{"compound": "Zn6S3Se2Te", "space_group": "P3m1", "system": "+1.5% biaxial strain in the (0001) plane", "method": "HSEsol+SOC", "lowest optical phonon at the zone centre (negative if imaginary) [cm⁻¹]": 33.19}
{"compound": "trigonal Ga3InPSb3", "space_group": "P3m1, #156", "system": "[1-100] axis strained uniaxially by -1%", "method": "GGA-PBEsol", "lowest optical phonon at the zone centre (negative if imaginary) [cm⁻¹]": 29.19}
{"compound": "Ga2AlAs3", "space_group": "P31m", "method": "PET-OMat-S (machine-learned potential)", "lowest optical phonon at the zone centre (negative if imaginary) [cm⁻¹]": 59.13, "mean lattice thermal conductivity at 300 K [W/(m K)]": 25.07, "lattice thermal conductivity across the c axis at 300 K [W/(m K)]": 25.32, "lattice thermal conductivity along the c axis at 300 K [W/(m K)]": 24.59, "mean lattice thermal conductivity at 300 K with a single isotope of each element [W/(m K)]": 25.42}
{"compound": "monoclinic Fe2Y2CSi2", "space_group": "C2/m, #12", "system": "under 1.5 GPa pressure", "method": "r²SCAN", "lowest optical phonon at the zone centre (negative if imaginary) [cm⁻¹]": 150.5}
{"compound": "tetragonal Ba3Y2S6 (barium yttrium sulfide)", "space_group": "I4/mmm, #139", "method": "LDA", "lowest optical phonon at the zone centre (negative if imaginary) [cm⁻¹]": -26.00}
{"compound": "cubic boron phosphate", "space_group": "F-43m, #216", "method": "r²SCAN", "lowest optical phonon at the zone centre (negative if imaginary) [cm⁻¹]": -191.6, "mean electronic relative permittivity": 2.194, "long-wavelength refractive index (mean over directions)": 1.481, "birefringence (extraordinary less ordinary index)": 0.000, "lab value": "BPO4 (I-4): size of the birefringence = 0.0052 (at 1014 nm); BPO4 (quartz type, P3121): refractive index = 1.642 (at 589 nm); BPO4 (tetragonal I-4): electronic permittivity = 2.7 (single crystal, in the basal plane, 300 K, FTIR reflectivity)"}
{"compound": "tetragonal Y-Ag compound Y2Ag3", "space_group": "I4/mmm, #139", "system": "using the Sc2Ag3 cell parameters", "method": "r²SCAN", "lowest optical phonon at the zone centre (negative if imaginary) [cm⁻¹]": 103.2}
{"compound": "rhombohedral titanium disulfide", "space_group": "R3m, #160", "method": "LDA", "lowest optical phonon at the zone centre (negative if imaginary) [cm⁻¹]": 135.2}